DFT results

| crystal | symmetry | system | functional | calculated electronic band gap [eV] | observed |
|---|---|---|---|---|---|
| W2MoO9 | P-3m1 | +1.5% equibiaxial strain in (0001), other strain components zero | HSE06@PBE | 1.90 | - |
| ZnTe | F-43m | +0.8% uniaxial strain along [001] | PBE0 | 2.47 | unstrained ZnTe (F-43m): band gap 2.26 eV (298 K) |
| SnPbGe2 | P-4m2 | - | MS2 | 0.00 | - |
| NaLuSe2 | R-3m | lattice parameters set to NaLuS2 values | HSE06@PBE | 2.43 | - |
| Rb2IrF6 | P-3m1 | - | vdW-DF-C09 | 0.00 | - |
| SnSi4CGe4 | Cm | (001) plane strained biaxially by +1.6% | LDA | 0.00 | - |
| KTaO2S | P4/mmm | pressurized to 15 GPa | GW (G₀W₀@PBE) | 1.51 | - |
| ordered Ge0.25Si0.75 | Pmn2_1 | (010) plane strained biaxially by +1.5% | HSE06@PBE | 1.01 | - |
| AsAl2BN4 | Cm | pressurized to 6 GPa | HSE06@PBE | 1.56 | - |
| B4P3N | P-43m | - | GW (G₀W₀@PBEsol) | 1.31 | - |
| germanium selenide | - | atomically thin sheet | HSE06@PBE | 1.25 | - |
| Fe2RuNiB2 | Fmm2 | - | PBE | 0.00 | - |
| Sr2Fe2OS2F2 | I4/mmm | under uniaxial strain of +1% in the [100] direction | PBE | 0.00 | - |
| LiCaP | P-62m | - | HSE06@PBE | 2.35 | - |
| Cd4HgTe5 | R3m | - | AM05 | 0.25 | Cd4HgTe5 (alloy, F-43m): band gap 1.05 eV (300 K, optical transmission) |
| Sb2Ga3N3As2 | R3m | - | LDA | 0.00 | - |
| Mg2Br3I | P3m1 | +3% uniaxial strain along [11-20] | HSE06@PBE | 3.89 | - |
| CeLaTe6 | - | atomically thin sheet | HSE06 | 0.00 | - |
| ZnO | P63/mmc | - | HSE06@PBE | 2.37 | ZnO (hexagonal (C6v)): band gap 3.44 eV (single crystal, direct) |
| CsCl-type CsAu | Pm-3m | -1% uniaxial strain along [110] | B3LYP | 1.94 | unstrained CsAu (Pm-3m): optical gap 2.5 eV (strong excitonic absorption threshold, weaker absorption at lower energies, optical absorption) |
| MgVAsO6 | Cm | pressurized to 4.5 GPa | r²SCAN | 2.35 | - |
| HfTaAl3C4 | P-6m2 | - | LDA | 0.00 | - |
| HfWFe2 | Pmmm | on the lattice of HfWRu2 | PBEsol | 0.00 | - |
| ScGe2SbS5 | - | atomically thin sheet, ε_biax = +0.5% in plane | HSE06 | 1.18 | - |
| TaMoPt4Si6 | Pm | +1.6% uniaxial strain along [001], other dimensions held | PBE | 0.00 | - |
| Gd2SeO | R-3m | - | r²SCAN | 0.19 | - |
| silica | P6_222 | - | PBE | 5.64 | SiO2 (phase not stated): band gap 9.0 eV (indirect) |
| ordered Ge0.5Si0.5O2 | Cmmm | - | HSE03 | 4.83 | - |
| BeBr2 | Ibam | +3% uniaxial strain along [001], other dimensions held | PBEsol+D3(BJ) | 5.08 | - |
| LaYAl2S6 | R32 | (0001) plane strained biaxially by -2.4% | HSE06@PBE | 2.40 | - |
| cubic perovskite lanthanum aluminate | - | +2.4% equibiaxial strain in (001), other strain components zero | PBE | 3.26 | unstrained LaAlO3 (R-3c): band gap 5.6 eV (single crystal, optical measurement) |
| PbZnSSe | P-6m2 | - | HSE03 | 0.00 | - |